Simulation summary

## CsNaPdI2Br4 (space group I-4m2)
r²SCAN results
formation energy: -1.1 eV atom⁻¹

## Co (space group Fm-3m)
GGA-PBE results
cell volume per atom: 11 Å³/atom
measured: volume 11.17 Å³/atom (diffraction)